Experimentally, MnFeAs (Cu2Sb type, P4/nmm) has an ordered moment of 3.6 μB (for Mn, M(II) site, mainly Mn). According to WC, MnFeAs (P-62m, #189) has a DOS within ~0.2 eV of E_F of 0.567 states/eV per atom, a spin polarization around the Fermi energy of -65.76 % and a largest single-site spin moment (m_max) of 2.856 μ_B.
At the r²SCAN level, CoZrNi2Si4 (Pm, #6) (remark: doubtful: it includes the strain energy of another functional's geometry) shows a formation energy per atom of -0.41 eV per atom.
According to LDA, Zr2S3Se (P3m1, #156) has an effective mass of electrons of 0.61 mₑ.
According to PET-OMat-S (machine-learned potential), Ga3AlAs4 (I-42m, #121) (remark: without LO-TO splitting) has an ω_max(Γ) of 343 cm⁻¹.
According to PBEsol+D3(BJ), Na2LiF3 (P-3m1, #164) (-1% biaxial strain in the (0001) plane) has a theoretical E_g (direct) of 6.947 eV.
According to r²SCAN, NbW2 (I4/mmm, #139) (+1.6% biaxial strain in the (001) plane, other dimensions held) has a DOS within ~0.2 eV of E_F of 0.416 states/eV per atom.
According to PET-OMAD-S (machine-learned potential), ScGaN2 (P4/mmm, #123) has a formation energy per atom of -1.06 eV per atom.
At the HSE06@PBE level, AlSbO4 (P3121) (+3% biaxial strain in the (0001) plane, other dimensions held) shows a theoretical energy band gap of 4.40 eV.
At the PBEsol level, B2NP (P3m1, #156) shows an arithmetic mean of the Voigt and Reuss shear moduli of 191.0 GPa, a VRH Young's modulus of 445.7 GPa, an elastic tensor component C11 of 461.9 GPa, an elastic tensor component C12 of 92.58 GPa, an elastic tensor component C13 of 62.85 GPa and an elastic tensor component C33 of 664.3 GPa.
According to rev-vdW-DF2, Al3B5N8 (Imm2, #44) (at 4.5 GPa) has an a of 2.688 Å, a cell parameter along the b axis of 22.76 Å, a unit-cell parameter c of 4.839 Å, a density of 2.771 g cm⁻³, an avg. NN distance r_NN of 1.518 Å and a shortest N–neighbor distance in the first coordination shell of 1.364 Å.
According to PBE, In4S5Se (C2) (+2.4% biaxial strain in the (010) plane, other dimensions held) has an avg. NN distance r_NN of 2.632 Å, a shortest Se–neighbor distance in the first coordination shell of 2.777 Å and a d_max from Se to its first coordination shell of 2.811 Å.
At the MACE-MPA-0 (machine-learned potential) level, TiMoN2 (P-3m1) shows an elastic tensor component C44 of 128.0 GPa.
At the PBE0@PBE level, SnGeF8 (C2/m, #12) (+2% uniaxial strain along [010], other dimensions held) shows a theoretical energy band gap of 6.45 eV.
Experimentally, unstrained BN (F-43m) has a volume of 5.91 Å³/atom (diffraction). At the LDA level, BN (Fmm2, #42) (+0.75% biaxial strain in the (010) plane) shows an atomic volume of 9.0 Å³/atom.
According to vdW-DF-cx, CsHgMoS4 (F-43m, #216) (remark: doubtful: it includes the strain energy of another functional's geometry) has a formation energy per atom of -0.41 eV per atom.
At the MACE-MPA-0 (machine-learned potential) level, Ge2BiSb3Te8 (Cm, #8) (-1.6% uniaxial strain along [100]) shows an E(ε) − E(0) of 0.908 meV/atom and a longitudinal stress in uniaxial tension (+) or compression (−) of -0.542 GPa.